Compound; Symmetry; System; Method; Atomic volume [Å^3/atom]; experimental value
polar orthorhombic hafnium oxide; Pca2_1; -1% isotropic strain within the (001) plane; DFT (PBE); 11; unstrained HfO2 (P21/c): volume 11.53 Å³/atom (diffraction)
rhombohedral ordered InGa0.5Al0.5Se3; R3; -; MACE-MPA-0 (machine-learned potential); 24; -
hexagonal NbWMo2Se8; P-6m2; -1.5% [1-100] uniaxial strain; r²SCAN+rVV10; 21; -
monoclinic WGeSi; Cm; +2% [010] uniaxial strain; DFT (PBEsol); 14; -
tetragonal molybdenum monoarsenide; I4_1md; -; DFT (LDA); 16; -
Ti3MoRuCo; P4mm; +1% biaxial strain in the (001) plane; DFT (PBE); 15; -
cubic Ba2BiTaO6; Fm-3m; -1% uniaxial strain along [001]; DFT (PBE); 16; -
zinc blende tin carbide; F-43m; -; DFT (PBE); 16; -
YScBN3; P3m1; -; DFT (PBEsol); 10; -
orthorhombic ordered Sn0.25Si0.75O2; Cmmm; -; rigid-ion Morse (force field); 9; -
triclinic Mg8CoNiO10; P1; -; PBE+U; 12; -
MgCdTe2; I-42d; -; DFT (PBE); 35; -
monoclinic ordered Sn0.5Si1.5GeC; Cm; +0.5% isotropic strain within the (001) plane; DFT (r2SCAN); 17; -
Ti3Fe5; Im-3m; -; SevenNet-l3i5 (machine-learned potential); 13; -
Pb2Si3; C2/m; -; PET-OMat-S (machine-learned potential); 28; -
monoclinic ordered Hf0.5Ti0.5I4; P2; -0.5% [010] uniaxial strain; PET-OMat-S+D3(BJ) (machine-learned potential); 38; -